DFT results

chalcopyrite AgInS2 (space group I-42d) by SCAN0 → volume 24.2 Å³/atom; vs observed: volume 24.16 Å³/atom (diffraction)
HLaSeTe (space group Pm, No. 6) by r2SCAN → volume 27.7 Å³/atom
pyrite-type N2Si, +2.4% biaxial strain parallel to (001) by r2SCAN → volume 7.6 Å³/atom
CuGeNb2 (space group P4/mmm, No. 123) by PBEsol → volume 15.2 Å³/atom
Au4GaSc2Zn (space group P4/mmm, No. 123) by MACE-MPA-0 (machine-learned potential) → volume 18.1 Å³/atom
Al4PtRu3 (space group Pmmm, No. 47) by PBEsol → volume 13.3 Å³/atom
Al3Au2HfIrTi2 (space group Amm2, No. 38) by PBEsol → volume 16.7 Å³/atom
RuB2 (space group Pmmn) by rMS-RPBEl → volume 9.0 Å³/atom; vs observed: volume 8.97 Å³/atom (diffraction)
MnS2 (manganese disulphide) (space group R-3m, No. 166), +1.2% biaxial strain parallel to (0001) by r²SCAN+rVV10 → volume 20.5 Å³/atom; vs observed: unstrained MnS2 (Pa-3): volume 18.76 Å³/atom (diffraction)
AlAu2Ti (space group P63/mmc, No. 194) by HSE06 → volume 17.2 Å³/atom
BaCa4Cd (space group P4/mmm, No. 123) by r2SCAN → volume 41.2 Å³/atom
AgNbO4Rb2 (space group I-42m, No. 121) by PBEsol → volume 20.0 Å³/atom
Ge2SSn2Te3 (space group R3m, No. 160), +1.5% biaxial strain parallel to (0001) by r2SCAN → volume 29.0 Å³/atom
Mo3Nb4Pt (space group Pmmm, No. 47), +4.5% biaxial strain parallel to (001) by MACE-MPA-0 (machine-learned potential) → volume 17.6 Å³/atom
AlRhF6 (space group R-3) by vdW-DF-C09 → volume 10.7 Å³/atom
AuCaLi (space group Cm, No. 8) by r²SCAN+SOC → volume 21.6 Å³/atom